Computed values

* trigonal PtLiCsF6 in P312, fixed RbLiPtF6 cell: r2SCAN+SOC calculated lowest direct bandgap 3.035 eV
* trigonal Zn2MgS2Se in P3m1: M11-L calculated lowest direct bandgap 1.977 eV
* orthorhombic BaSi2, under biaxial strain of -1.6% in the (010) plane: PBEsol calculated lowest direct bandgap 0.654 eV [measured: BaSi2 (Pnma): smallest direct gap 1.39 eV (film, 500 nm, 295 K, direct absorption edge from photocurrent spectrum)]
* monoclinic Sn2ZnMgAs4 in Pc: HSE06 calculated lowest direct bandgap 0.979 eV
* orthorhombic Zn2MgSe3 in Pmn21: DD-PBE0 calculated lowest direct bandgap 2.805 eV
* trigonal PtSnHfS6 in P3m1: r2SCAN+D3(BJ) calculated lowest direct bandgap 1.704 eV
* rhombohedral ZrSe2 in R-3m: DD-PBE0 calculated lowest direct bandgap 1.546 eV [measured: ZrSe2 (P-3m1): smallest direct gap 1.61 eV]
* Tl2MoO2S2 in C2/c, on the lattice of K2MoO2S2: r2SCAN calculated lowest direct bandgap 2.174 eV
* MgO2 in Pa-3, -1% biaxial strain in the (001) plane: r2SCAN+rVV10 calculated lowest direct bandgap 4.728 eV [measured: MgO2 (Pa-3): optical gap 4.41 eV (nanostructure, UV-Vis absorption)]
* tetragonal BeTe in P42/mnm, -2% [110] uniaxial strain: HSE06 calculated lowest direct bandgap 2.708 eV [measured: unstrained BeTe (F-43m): smallest direct gap 4.1 eV (298 K)]
* tetragonal TaZrScO6 in P42nm, (001) biaxial strain, ε∥ = +2.4%, ε⊥ = 0: B1WC calculated lowest direct bandgap 4.716 eV
* cubic ZnRuCs2C6N6 in Fm-3m: HSE06 calculated lowest direct bandgap 6.134 eV